{"compound": "Zr3RhPd2Al3", "space_group": "P-62m, no. 189", "system": "(10-10) slab, t_film = 18.5 Å", "method": "PET-MAD-S 1.6 (machine-learned potential)", "surface energy [J m⁻²]": 2.03}
{"compound": "Zn3S2Te", "space_group": "R3m, no. 160", "system": "Al replacing Zn (Al_Zn) (next to 3 S and 1 Te), 1 in every 12 substituted", "method": "HSE06", "remark": "doubtful: it includes the strain energy of another functional's geometry", "substitution energy E_sub [eV]": 1.31}
{"compound": "velikite (Cu2HgSnS4)", "system": "Al replacing Cu (Al_Cu), 25% Al doping", "method": "HSE06", "calculated maximum bandgap in the neighbourhood of the Fermi energy [eV]": 1.162, "calculated E_LUMO − E_HOMO [eV]": 0.000, "experiment": "undoped Cu2HgSnS4 (I-42m): band gap 0.83 eV (powder, UV/Vis/NIR diffuse reflectance)"}
{"compound": "NaInSeTe", "space_group": "Cc, no. 9", "system": "neutral vacancy on the Se sublattice (V_Se), 32-atom host supercell, chemical potentials taken from the elemental phases", "method": "LDA", "remark": "doubtful: it includes the strain energy of another functional's geometry", "formation energy [eV]": 1.91}